DFT results

Q: What does PET-MAD-S 1.6+D3(BJ) (machine-learned potential) give for wurtzite CdTe?
A: The volume is 35 Å³ per atom.
In the lab, CdTe (F-43m) shows a volume of 34.01 Å³/atom (diffraction).

Task: estimate the GAM result for LaAu2Li2 [I4/mmm].
Answer: volume 23 Å³ per atom

Task: estimate the r2SCAN result for YNbSe$_{4}$ [I4$_{1}$/a].
Answer: volume 26 Å³ per atom

Q: What does PBEsol give for SnSeO5 [C2/c]?
A: The volume is 14 Å³ per atom.